{"compound": "rhombohedral Y3InN4", "space_group": "R-3m", "method": "DFT (r2SCAN)", "calculated band gap [eV]": 1.33}
{"compound": "orthorhombic BaSrZr2O6", "space_group": "Amm2", "method": "DFT (PBEsol)", "calculated band gap [eV]": 3.25}
{"compound": "hexagonal WMoS2Se2", "space_group": "P-6m2", "system": "uniaxial strain ε = +2% along [1-100]", "method": "DFT (PBE)", "calculated band gap [eV]": 0.74, "measured": "WMoS2Se2 (alloy, P63/mmc): optical gap = 1.74 eV (nanostructure, UV-Vis absorbance)"}
{"compound": "trigonal Ga2Al4N3Sb3", "space_group": "P3m1", "method": "DFT (r2SCAN)", "calculated band gap [eV]": 0.00}